DFT results

| Crystal | Symmetry | System | experiment | Functional | Remark | Result |
|---|---|---|---|---|---|---|
| cubic SrZrO3 | Pm-3m | - | SrZrO3 (Pnma): volume 13.79 Å³/atom (diffraction) | LDA | - | average volume per atom 13.6 Å³/atom |
| STeTi | - | nanosheet | - | PBEsol | - | ⟨d_NN⟩ 2.516 angstrom; thickness between the outermost atoms 3.763 angstrom; a-axis length 3.420 angstrom; cell parameter along the b axis 6.096 angstrom; mean first-shell distance at the Ti site 2.404 angstrom |
| B1 FNa | - | - | band gap 11.5 eV | GW (G₀W₀@LDA) | - | theoretical bandgap 10.73 eV |
| Al₄GeO₈ | C2/m, monoclinic | - | - | LDA | - | formation energy per atom -3.03 eV atom⁻¹ |
| CaO₆PbSn₂ | P4mm, tetragonal | - | - | SevenNet-l3i5 (machine-learned potential) | - | formation energy per atom -1.73 eV atom⁻¹ |
| Ge₅PbSn₂ | R3m, rhombohedral | - | - | GFN1-xTB (tight binding) | - | average volume per atom 28.3 Å³/atom |
| AlO₄Ta | P2/c, monoclinic | - | - | PBE+rVV10L | doubtful: it includes the strain energy of another functional's geometry | ΔE relative to Pnc2 -30.01 meV atom⁻¹ |
| Hg3CdS2Te2 | P4/mmm | on the lattice of Pb3CdS2Te2 | - | PBE | - | density of states within about 0.2 eV of the Fermi energy 0.649 states/eV per atom |
| O₂Si | P1, triclinic | biaxially strained by +0.5% in the (001) plane | O2Si (amorphous): electron mass 0.5 m_e (film, tunnelling effective mass, thermally grown thin oxide, Fowler-Nordheim tunnelling) | PBEsol | - | effective mass of electrons 0.58 mₑ |
| rhombohedral KNbO₃ | - | biaxially strained by +1.6% in the (0001) plane | - | r2SCAN | - | effective mass of electrons 0.97 mₑ |
| HfS₈Si₂Zr | I-4m2, tetragonal | - | - | PBEsol | - | theoretical bandgap 1.53 eV |
| CPbSeSi | R3m, rhombohedral | P = 2 GPa | - | r2SCAN | - | effective mass of electrons 0.35 mₑ |
| La₂O₆ScY | Pm, monoclinic | - | - | PBE | doubtful | hole effective mass (harmonic mean over directions) 2.667 mₑ |
| BiI | P6₃/mmc, hexagonal | - | - | PBE | doubtful | density of states within about 0.2 eV of the Fermi energy 1.056 states/eV per atom |
| S₄Se₄Sn₃Ti | Cm, monoclinic | uniaxial strain ε = -3% along [100] | - | HSE06 | - | theoretical minimum vertical band gap 0.715 eV |
| MnO₅Sn₂ | Cmcm, orthorhombic | - | - | PBE+U | - | formation energy per atom -2.05 eV atom⁻¹ |